Calculated properties

Calculations on Cd6Te5Se (space group Cm) (+1.5% (010) biaxial strain) with DFT-PBEsol (remark: without LO-TO splitting) yield a top zone-centre optical mode of 169 1/cm. With PET-MAD-S 1.6 (machine-learned potential), we obtain for lithium cadmium tin bromide (Li2CdSnBr6) (space group R3) (remark: without LO-TO splitting) a top zone-centre optical mode of 227 1/cm. Calculations on L12 FePt3 with DFT (r2SCAN) (remark: not the ground state; without LO-TO splitting) yield a top zone-centre optical mode of 187 1/cm. With DFT-PBEsol, we obtain for InGa5P3Sb3 (space group P3m1) (lattice fixed to that of InAl5P3Sb3) (remark: without LO-TO splitting) a top zone-centre optical mode of 344 1/cm. Calculations on In4GaP2Sb3 (space group R3m) (+2% equibiaxial strain in (0001), other strain components zero) with DFT (r2SCAN) (remark: without LO-TO splitting) yield a top zone-centre optical mode of 326 1/cm. Calculations on lithium oxide (LiO) (space group P42/mnm) with r2SCAN+D3(BJ)-ATM (remark: without LO-TO splitting) yield a top zone-centre optical mode of 880 1/cm. In experiments on LiO (P63/mmc), the highest zone-centre phonon is 790 cm⁻¹ (powder, Raman). Calculations on AlB2-type YSi2 (+1.6% [0001] uniaxial strain, lateral dimensions fixed) with DFT (r2SCAN) (remark: without LO-TO splitting) yield a top zone-centre optical mode of 403 1/cm. Calculations on In3N2P (space group P3m1) (+3% [11-20] uniaxial strain, lateral dimensions fixed) with DFT (r2SCAN) (remark: without LO-TO splitting) yield a top zone-centre optical mode of 537 1/cm.